Simulation summary

orthorhombic NaBa$_{3}$SiSb (space group Pmn2$_{1}$, no. 31) was studied in hybrid DFT (HSE06), where its computed lowest direct bandgap equals 0.57 eV.
defect chalcopyrite mercury indium selenide was studied in HSE06+D3, where its computed lowest direct bandgap equals 1.47 eV, its crystal density equals 6.44 g/cm³ and its formation energy with respect to competing phases equals -35 meV/atom. When HgIn2Se4 (I-4) is measured, the band gap is 1.58 eV (experimental column of Table 2) and the density is 6.3 g/cm³ (defect chalcopyrite).
Within hybrid DFT (HSE06), CsCuIn2S4 (space group I-4m2) is found to have a computed lowest direct bandgap of 1.64 eV.
Within hybrid DFT (HSE06), LiGaGeO4 (space group Imma) is found to have a computed lowest direct bandgap of 5.43 eV, a crystal density of 5.15 g/cm³ and a formation energy with respect to competing phases of 35 meV/atom.
HfTiF8 (space group Amm2) was studied in rev-vdW-DF2, where its computed lowest direct bandgap equals 3.48 eV.
Within r2SCAN+U, rhombohedral BeNiF$_{6}$ (space group R$\bar{3}$, no. 148) is found to have a computed lowest direct bandgap of 2.07 eV.
cubic TlAgTe (space group F$\bar{4}$3m, no. 216) was studied in hybrid DFT (HSE06), where its computed lowest direct bandgap equals 1.00 eV.
monoclinic LuBi$_{2}$S$_{4}$Cl (space group C2/m, no. 12) was studied in DFT (r2SCAN), where its computed lowest direct bandgap equals 2.44 eV.
monoclinic AgP$_{8}$I (space group P2$_{1}$/m, no. 11) was studied in hybrid DFT (HSE06), where its computed lowest direct bandgap equals 0.90 eV.
Within hybrid DFT (HSE06), tetragonal RaThO$_{3}$ (space group P4/mbm, no. 127) is found to have a computed lowest direct bandgap of 4.71 eV.
Within hybrid DFT (HSE06), orthorhombic K$_{2}$S$_{2}$O$_{3}$ (space group Pnma, no. 62) is found to have a computed lowest direct bandgap of 5.44 eV.
Within DFT (r2SCAN), tetragonal sodium aluminate (space group I$\bar{4}$2d, no. 122) is found to have a computed lowest direct bandgap of 5.00 eV.